tetragonal WGeSi (I4mm)
functional: DFT-LDA
electronic density of states near the Fermi level (within about 0.2 eV): 0.162 states/eV per atom
Fermi velocity averaged over the Fermi surface: 5.021 10⁵ m/s
ħω_p (directional average): 2.837 eV
in-plane Drude plasma frequency: 2.656 eV
c-axis Drude plasma frequency: 3.170 eV
directionally averaged resistivity–mean free path product: 42.33 10⁻¹⁶ Ω m²

AlB2-type TaB2 (P6/mmm)
functional: DFT (PBEsol)
electronic density of states near the Fermi level (within about 0.2 eV): 0.322 states/eV per atom
Fermi velocity averaged over the Fermi surface: 8.935 10⁵ m/s
shear modulus (VRH average): 212.9 GPa
VRH-averaged elastic modulus E: 522.4 GPa
C11: 624.5 GPa
C12: 148.3 GPa
expt.: shear modulus = 228 GPa (powder), Young's modulus = 550 GPa

tetragonal WTaGe₂Si₂ (P4mm)
functional: DFT-LDA
electronic density of states near the Fermi level (within about 0.2 eV): 0.238 states/eV per atom

orthorhombic barium monogermanide (Cmcm), using the BaSi cell parameters
functional: r2SCAN meta-GGA
electronic density of states near the Fermi level (within about 0.2 eV): 0.269 states/eV per atom
Fermi velocity averaged over the Fermi surface: 3.379 10⁵ m/s
ħω_p (directional average): 1.837 eV
directionally averaged resistivity–mean free path product: 61.55 10⁻¹⁶ Ω m²

VCd3 (I4/mmm)
functional: DFT (PBEsol)
electronic density of states near the Fermi level (within about 0.2 eV): 0.797 states/eV per atom
Fermi velocity averaged over the Fermi surface: 3.370 10⁵ m/s
spin polarization P close to the Fermi level: 32.90 %
C11: 84.77 GPa
C12: 88.09 GPa
C13: 67.57 GPa

hexagonal Li₂CuSb (P6₃/mmc)
functional: rSCAN
electronic density of states near the Fermi level (within about 0.2 eV): 0.074 states/eV per atom

tetragonal NbCuRhAl (P4mm)
functional: DFT (PBEsol)
electronic density of states near the Fermi level (within about 0.2 eV): 0.623 states/eV per atom
Fermi velocity averaged over the Fermi surface: 4.050 10⁵ m/s
shear modulus (VRH average): 92.57 GPa
VRH-averaged elastic modulus E: 238.8 GPa
C11: 295.4 GPa
C12: 133.2 GPa

LiGa2 (Fm-3m), on the lattice of AuGa2
functional: r2SCAN meta-GGA
electronic density of states near the Fermi level (within about 0.2 eV): 0.386 states/eV per atom
Fermi velocity averaged over the Fermi surface: 11.99 10⁵ m/s
C11: 24.86 GPa
C12: 24.63 GPa
C44: -3.24 GPa
ħω_p (directional average): 9.102 eV

trigonal Au₂SnIn (P3m1)
functional: WC
remark: doubtful
electronic density of states near the Fermi level (within about 0.2 eV): 0.372 states/eV per atom

hcp zirconium, -1.2% axial strain in the [11-20] direction
functional: PW91
electronic density of states near the Fermi level (within about 0.2 eV): 1.043 states/eV per atom
strain energy Es: 1.039 meV per atom
uniaxial stress (+ tensile, − compressive): -1.118 GPa

Ta2MoN3 (P-6m2)
functional: DFT-LDA
electronic density of states near the Fermi level (within about 0.2 eV): 0.388 states/eV per atom

body-centered cubic elemental rubidium, external pressure of 3 GPa
functional: DFT (PBEsol)
electronic density of states near the Fermi level (within about 0.2 eV): 0.920 states/eV per atom
Fermi velocity averaged over the Fermi surface: 5.986 10⁵ m/s
ħω_p (directional average): 4.142 eV
directionally averaged resistivity–mean free path product: 17.98 10⁻¹⁶ Ω m²
expt.: Rb (Im-3m) at ambient pressure: plasma energy = 3.65 eV (from optical plasma edge, core polarisation neglected)

cubic HfRh₃ (Pm-3m)
functional: r2SCAN meta-GGA
electronic density of states near the Fermi level (within about 0.2 eV): 0.790 states/eV per atom
Fermi velocity averaged over the Fermi surface: 4.702 10⁵ m/s
ħω_p (directional average): 6.125 eV
directionally averaged resistivity–mean free path product: 7.522 10⁻¹⁶ Ω m²

L12 TiPd₃, +1.6% uniaxial deformation along [001], cell otherwise fixed
functional: r2SCAN meta-GGA
remark: doubtful
electronic density of states near the Fermi level (within about 0.2 eV): 0.334 states/eV per atom

tetragonal TaRuAgAl (I-4m2)
functional: DFT (PBEsol)
electronic density of states near the Fermi level (within about 0.2 eV): 0.928 states/eV per atom
Fermi velocity averaged over the Fermi surface: 3.235 10⁵ m/s

CsCl-type ruthenium monosilicide (Pm-3m)
functional: DFT (PBEsol)
electronic density of states near the Fermi level (within about 0.2 eV): 0.116 states/eV per atom
ħω_p (directional average): 5.659 eV
directionally averaged resistivity–mean free path product: 17.70 10⁻¹⁶ Ω m²

body-centered cubic elemental tin
functional: rSCAN
electronic density of states near the Fermi level (within about 0.2 eV): 0.555 states/eV per atom
Fermi velocity averaged over the Fermi surface: 15.44 10⁵ m/s
total energy with respect to the diamond structure: 251.1 meV per atom

PtIn2 (Fm-3m)
functional: DFT (PBE)
electronic density of states near the Fermi level (within about 0.2 eV): 0.397 states/eV per atom
Fermi velocity averaged over the Fermi surface: 11.03 10⁵ m/s

cubic CuPd (Pm-3m), using the BePd cell parameters
functional: DFT (PBE)
remark: doubtful
electronic density of states near the Fermi level (within about 0.2 eV): 0.623 states/eV per atom

Ti2AlC MAX phase (P63/mmc), +1.5% biaxial strain in the (0001) plane
functional: WC
electronic density of states near the Fermi level (within about 0.2 eV): 0.336 states/eV per atom

YAl2 (Fd-3m)
functional: DFT (PBE)
electronic density of states near the Fermi level (within about 0.2 eV): 0.589 states/eV per atom

tetragonal Mo₂RhAl₅ (P4/mmm)
functional: r2SCAN meta-GGA
electronic density of states near the Fermi level (within about 0.2 eV): 0.701 states/eV per atom
shear modulus (VRH average): 71.84 GPa
VRH-averaged elastic modulus E: 188.2 GPa
C11: 230.4 GPa
C12: 160.2 GPa
C13: 112.3 GPa

TaSiC2 (R3m)
functional: r2SCAN meta-GGA
electronic density of states near the Fermi level (within about 0.2 eV): 0.358 states/eV per atom
Fermi velocity averaged over the Fermi surface: 3.821 10⁵ m/s

HfVNbN3 (I4mm), on the lattice of HfTiNbN3
functional: r2SCAN meta-GGA
electronic density of states near the Fermi level (within about 0.2 eV): 0.538 states/eV per atom
ħω_p (directional average): 6.121 eV
in-plane Drude plasma frequency: 7.471 eV
c-axis Drude plasma frequency: 0.877 eV
directionally averaged resistivity–mean free path product: 7.636 10⁻¹⁶ Ω m²
ρλ figure of merit for basal-plane transport: 5.126 10⁻¹⁶ Ω m²

A15 Mo₃Ge
functional: DFT (PBE)
remark: doubtful
electronic density of states near the Fermi level (within about 0.2 eV): 0.516 states/eV per atom

rhombohedral dibarium nitride (R-3m), biaxially strained by +1.2% in the (0001) plane
functional: r2SCAN meta-GGA
electronic density of states near the Fermi level (within about 0.2 eV): 0.491 states/eV per atom
Fermi velocity averaged over the Fermi surface: 3.279 10⁵ m/s
ħω_p (directional average): 2.106 eV
in-plane Drude plasma frequency: 2.563 eV
c-axis Drude plasma frequency: 0.411 eV
directionally averaged resistivity–mean free path product: 42.21 10⁻¹⁶ Ω m²

TaNbSi2 (P-6m2)
functional: DFT (PBE)
electronic density of states near the Fermi level (within about 0.2 eV): 0.850 states/eV per atom
Fermi velocity averaged over the Fermi surface: 3.931 10⁵ m/s

tetragonal NiAl₅ (P4/mmm)
functional: r2SCAN meta-GGA
electronic density of states near the Fermi level (within about 0.2 eV): 0.345 states/eV per atom

orthorhombic iron diselenide (Pnnm), using the FeTe₂ cell parameters
functional: r2SCAN meta-GGA
electronic density of states near the Fermi level (within about 0.2 eV): 0.815 states/eV per atom
spin polarization P close to the Fermi level: -19.55 %
maximum atom-resolved spin moment: 2.889 Bohr magnetons

trigonal Ag₃Sn (P-3m1)
functional: DFT (PBE)
electronic density of states near the Fermi level (within about 0.2 eV): 0.293 states/eV per atom
Fermi velocity averaged over the Fermi surface: 11.17 10⁵ m/s

NbW3 (Pm-3m)
functional: DFT (PBEsol)
electronic density of states near the Fermi level (within about 0.2 eV): 1.422 states/eV per atom
Fermi velocity averaged over the Fermi surface: 3.509 10⁵ m/s

orthorhombic TaPd₂ (Immm)
functional: DFT (PBEsol)
electronic density of states near the Fermi level (within about 0.2 eV): 0.589 states/eV per atom
Fermi velocity averaged over the Fermi surface: 5.238 10⁵ m/s
shear modulus (VRH average): 86.94 GPa
VRH-averaged elastic modulus E: 232.0 GPa
VRH Poisson's ratio: 0.335
polycrystalline longitudinal elastic wave velocity vl: 4.948 km/s